BaHgSe2 [Pmc21] by hybrid DFT (HSE06) -> computed minimum direct band gap 1.60 eV; vs measured: band gap = 1.56 eV (optical diffuse reflectance spectroscopy)
Ba2MgO6W [P-3m1] by r2SCAN+U -> computed minimum direct band gap 3.42 eV
Y2GeI2 [R-3m] by hybrid DFT (HSE06) -> computed minimum direct band gap 0.99 eV
TlBiTe2 [R-3m] by hybrid DFT (HSE06) -> computed minimum direct band gap 0.68 eV
H2HfN2Th [I-42d] by r2SCANh -> computed minimum direct band gap 3.34 eV, theoretical density 9.99 g/cm^3, formation energy ΔEcp relative to the most competing phases 55 meV atom⁻¹
H2O3V [C2/c] by r2SCAN+U -> computed minimum direct band gap 1.72 eV
O6Os2Ra [P-1] by hybrid DFT (HSE06) -> computed minimum direct band gap 1.73 eV, theoretical density 10.03 g/cm^3
FFeO [Pmn21] by r2SCAN+U -> computed minimum direct band gap 2.88 eV